[HISS] rhombohedral MgPdF6 (magnesium palladium fluoride) [R-3]: computed band gap = 5.29 eV
[DFT (LDA)] 1T-titanium(IV) sulfide [P-3m1], ultrathin sheet, layer number N = 1: computed band gap = 0.00 eV [experiment: TiS2 (P-3m1): band gap 1.0 eV (film, 1 layer, ARPES)]
[HISS+SOC] NaAgF2 [R-3m]: computed band gap = 4.36 eV
[hybrid DFT (HSE06)] tetragonal Mg5Rh4In intermetallic [P4/mmm]: computed band gap = 0.00 eV
[hybrid DFT (HSE06)] cubic MgIr2In intermetallic [Fm-3m], (110)-oriented surface, slab thickness = 4.5 Å: computed band gap = 0.00 eV
[DFT (LDA)] monoclinic VP4 (vanadium tetraphosphide) [C2/c], (001)-oriented surface, slab thickness = 5.4 Å: computed band gap = 0.00 eV
[WC] tetragonal Ru2CoCuAl2 intermetallic [P4/mmm]: computed band gap = 0.00 eV
[hybrid DFT (HSE06)] CdZn3Se2Te2 [P3m1], (11-20) surface, 4.2 Å film: computed band gap = 3.42 eV
[HSE12] MgZrSn [P4/nmm], (001) surface, 7.8 Å film: computed band gap = 0.00 eV
[hybrid DFT (HSE06)] tetragonal In2GaP2As(100) slab [I-4m2], slab thickness = 4.1 Å: computed band gap = 1.96 eV
[rVV10] Sn5S8Se2 [C2/m], sheet, 2 layers: computed band gap = 0.83 eV [experiment: bulk SnS1.6Se0.4 (alloy, P-3m1): band gap 1.9 eV (300 K, piezoreflectance)]
[DFT (r2SCAN)] Na2UO4 [Pbam], (100) surface, 8.5 Å film: computed band gap = 1.83 eV
[DFT (r2SCAN)] Sc2Ni6B [Fm-3m], (111) surface, 17.3 Å film: computed band gap = 0.00 eV
[hybrid DFT (HSE06)] monoclinic HgZnSSe [Pm]: computed band gap = 0.98 eV
[hybrid DFT (HSE06)] orthorhombic Sc6Ag5Sn intermetallic [Immm], (001)-oriented surface, slab thickness = 21.7 Å: computed band gap = 0.00 eV
[mTASK] orthorhombic YAlN2 (yttrium aluminum nitride) [Pna2_1], (010)-oriented surface, slab thickness = 3.5 Å (remark: doubtful): computed band gap = 3.07 eV
[DFT (PBEsol)] orthorhombic InGa2N2As(010) slab [Imm2], slab thickness = 5.4 Å: computed band gap = 0.00 eV
[hybrid DFT (HSE06)] CaGeO3 perovskite [Pnma]: computed band gap = 3.92 eV
[hybrid DFT (HSE06)] hexagonal Ni7Cu2 intermetallic [P-62m], (10-10)-oriented surface, slab thickness = 5.9 Å: computed band gap = 0.00 eV
[PBE0@PBE] 2H-CdI2 [P-3m1], sheet, 3 layers: computed band gap = 3.98 eV [experiment: CdI2 (P-3m1): band gap 3.48 eV (an indirect gap, at 77 K, by optical absorption, on a single crystal)]
[hybrid DFT (HSE06)] monoclinic RbLiZnO2 (rubidium lithium zinc oxide) [C2/m], (110)-oriented surface, slab thickness = 12.7 Å: computed band gap = 2.91 eV
[hybrid DFT (HSE06)] Hf2NiAsP [P63/mmc], (10-10) surface, 13.0 Å film: computed band gap = 0.00 eV
[HISS] Pt5Zn4Ga [P4/mmm], (101) surface, 11.2 Å film: computed band gap = 0.00 eV
[HISS] rhombohedral SrMg2Rh intermetallic [R3m], (11-20)-oriented surface, slab thickness = 6.9 Å: computed band gap = 0.00 eV
[HSE12s] Ag2HgGeTe4 [I-42m]: computed band gap = 0.27 eV
[HSE12s] Sc5GeSe5 [C2/m]: computed band gap = 0.00 eV
[hybrid DFT (HSE06)] monoclinic UPb2TeO8(001) slab [P2_1/c], slab thickness = 11.9 Å: computed band gap = 3.64 eV
[hybrid DFT (HSE06)] lithium niobate-type magnesium metatitanate(11-20) slab, slab thickness = 5.1 Å: computed band gap = 5.05 eV [experiment: bulk MgTiO3 (R-3): band gap 3.7 eV (298 K)]
[TASK] tetragonal CaAl2Po4 [I422]: computed band gap = 2.13 eV
[DFT (r2SCAN)] orthorhombic Ru2PtCuAl2 intermetallic [Cmmm], (100)-oriented surface, slab thickness = 8.3 Å: computed band gap = 0.00 eV
[DFT (PBEsol)] hexagonal Ba2CuZn intermetallic [P6_3/mmc], (10-10)-oriented surface, slab thickness = 3.9 Å: computed band gap = 0.00 eV
[hybrid DFT (HSE06)] tetragonal Y2CoZn intermetallic [P4/mmm], (110)-oriented surface, slab thickness = 4.8 Å: computed band gap = 0.00 eV